First-principles data

According to PET-OMat-S (machine-learned potential), Sc3AlGaN5 (space group Imm2) has a formation energy of -1.4 eV/atom.
At the DFT-LDA level, NbWS$_4$ (space group #8) (remark: doubtful: it includes the strain energy of another functional's geometry) shows a formation energy of -1.1 eV/atom.
According to DFT (PBE), K$_2$NiAs$_2$ (space group #63) (remark: doubtful: it includes the strain energy of another functional's geometry) has a formation energy of -0.4 eV/atom.
At the PET-OMat-S (machine-learned potential) level, VNbAs2Br2 (space group Cm) (remark: doubtful: it includes the strain energy of another functional's geometry) shows a formation energy of -0.4 eV/atom.
According to r2SCAN meta-GGA, Tl2ClBr (space group R-3m) (remark: doubtful: it includes the strain energy of another functional's geometry) has a formation energy of -1.1 eV/atom.
At the TPSS level, YSc$_6$N$_7$ (space group #166) (remark: doubtful: it includes the strain energy of another functional's geometry) shows a formation energy of -2.0 eV/atom.
According to MACE-MPA-0 (machine-learned potential), Pb$_3$S$_2$Se (space group #164) has a formation energy of -0.6 eV/atom.
According to PBE+D3(BJ), CdZnSSe (space group #160) has a formation energy of -0.7 eV/atom.
According to DFT (PBE), LiTaO$_3$ (space group #167) has a formation energy of -2.7 eV/atom. Experimentally, LiTaO3 (rhombohedral, R3c) has a formation enthalpy of -1416 kJ/mol (powder, 298 K, oxide melt solution calorimetry with thermochemical cycle).
According to r2SCAN meta-GGA, ZrSn$_3$O$_8$ (space group #42) (remark: doubtful: it includes the strain energy of another functional's geometry) has a formation energy of -1.9 eV/atom.
According to revPBE, ZrTiGe$_2$O$_8$ (space group #71) (remark: doubtful: it includes the strain energy of another functional's geometry) has a formation energy of -2.2 eV/atom.
According to DFT (PBEsol), La$_6$In$_8$GaGe (space group #87) has a formation energy of -0.6 eV/atom.
According to r2SCAN meta-GGA, Ga$_3$Al$_2$AsSb$_4$ (space group #8) has a formation energy of -0.3 eV/atom.
According to DFT-LDA, TiSSe (space group #160) (remark: doubtful: it includes the strain energy of another functional's geometry) has a formation energy of -1.2 eV/atom.
At the r²SCAN+D4 level, Li4AgCuSb2 (space group R3m) shows a formation energy of -0.5 eV/atom.
At the PBE+D2 level, Si5GeN8 (space group R-3m) (remark: doubtful: it includes the strain energy of another functional's geometry) shows a formation energy of -0.9 eV/atom.